compound  space group  case  theory  remark  result  lab value
TaAsP  P2/m  (001) surface, 20.0 Å film  PBE  -  work function φ 3.81 eV  -
HfZrCN  P3m1  titanium-on-hafnium substitution, on 1 of 9 sublattice sites  SevenNet-0 (machine-learned potential)  -  substitutional energy 0.45 eV  -
orthorhombic indium monosulfide  -  -  PET-MAD-S 1.6+D3(BJ) (machine-learned potential)  -  ΔEf -0.77 eV per atom  formation enthalpy -138.1 kJ/mol, or -0.7157 eV/atom (298.15 K)
In6PAs4Sb  Pm  neutral In-on-As antisite (site 4 of 4), 24-atom cell, from the pure elements  PBE  doubtful  formation enthalpy 1.71 eV  -
NaLiTa2O6  R3  -  PBE  -  cell volume per atom 12.5 A^3/atom  -
MgCdZn2O4  P3m1  (11-20) surface, 5.0 Å film  PBEsol  -  conduction band minimum below the vacuum level 4.23 eV  -
SbAlSe3  P3m1  neutral Al vacancy, 35-atom cell, from the pure elements  PBE+D3(BJ)  -  formation enthalpy 1.92 eV  -
Al (aluminum)  -  (001) facet, 10.1-Å-thick slab  RPBE  -  density of states within about 0.2 eV of the Fermi energy 0.484 states/eV per atom  -
WMoS2Se2  Cm  two-dimensional structure, 1L  PBE+D3(BJ)  -  mean distance to the closest neighbouring atom 2.447 Å; vertical height h between the lowest and highest atoms 3.396 Å; a 3.216 Å; lattice constant b 5.569 Å  -
2H-tin(IV) sulfide  P-3m1  two-dimensional structure, 2 ML  HSEsol  -  calculated Eg (direct) 2.523 eV  bulk SnS2 (CdI2 type (C6), P-3m1): smallest direct gap 2.88 eV (direct transition, optical absorption)
Cu2InGaO4  P-3m1  -  SevenNet-0 (machine-learned potential)  -  shear modulus (VRH average) 31.35 GPa; E_VRH 87.44 GPa; C11 165.8 GPa; C12 93.89 GPa; C13 107.6 GPa; C33 380.6 GPa  -
GeSi2N4  Pm  carbon-on-nitrogen substitution (site 3 of 8), 12.5% C doping  PBE  -  a 7.935 Å; lattice constant b 3.025 Å; lattice constant c 7.846 Å; average distance from the dopant site to its 3 nearest neighbors 1.830 Å; volume change per atom 2.695 %  -
hexagonal-diamond germanium  P63/mmc  (11-20) facet, 8.1-Å-thick slab passivated with hydrogen  SevenNet-l3i5 (machine-learned potential)  -  excess energy per unit surface area vs. the bulk and free H2 molecules 0.438 J/m²  -
ScAlGa6O12  P1  -  PBE  -  calculated band gap Eg 2.51 eV  -
SrSi2  P4332  (001) surface, 4.9 Å film  PBEsol  -  mean distance to the closest neighbouring atom 2.602 Å; film thickness measured between the outermost atomic centers 3.495 Å; closest atom–atom distance 2.323 Å  -
zinc-blende Si0.5Ge0.5  -  -  LDA  -  cell volume per atom 20.6 A^3/atom  -
Ga2Al2AsSb3  R3m  -  PBEsol  -  a 4.268 Å; lattice constant c 41.86 Å  -
SnGeSi10  Cm  -  PBE  -  hole eff. mass (directional harmonic avg.) 0.191 m0; shear modulus (VRH average) 56.22 GPa; E_VRH 136.6 GPa; highest zone-center phonon frequency of the computed cell 493.2 cm^-1; mixing enthalpy with respect to Imm2 GeSi5 and Imm2 SnSi5 5.233 meV per atom; Poisson's ratio (Voigt–Reuss–Hill average) 0.215  -
InSb3Se3Te3  -  neutral tellurium on the selenium site (site 1 of 3) in a sheet, 20 atoms/cell  PBEsol  doubtful  conduction band minimum below the vacuum level 4.91 eV  -
Au2AgSn  Cmcm  (001) facet, 7.4-Å-thick slab  PBEsol  -  mean distance to the closest neighbouring atom 2.867 Å; film thickness measured between the outermost atomic centers 5.149 Å; closest atom–atom distance 2.810 Å  -
AlSb (aluminum antimonide)  -  -  PBE+D3(BJ)  -  cell volume per atom 29.2 A^3/atom  volume 28.86 Å³/atom (diffraction)
TiTaSi4  Amm2  (010) facet, 5.3-Å-thick slab  PBE  -  density of states within about 0.2 eV of the Fermi energy 0.627 states/eV per atom  -
Na2MnN2  P-3m1  (11-20) facet, 7.4-Å-thick slab  PBEsol  -  net magnetic moment μ 0.25 μB per atom  -
Sr2PbO4-type cadmium orthostannate  -  (010) facet, 14.9-Å-thick slab  PBE  doubtful: it includes the strain energy of another functional's geometry  surface energy per unit area 0.81 J/m²  -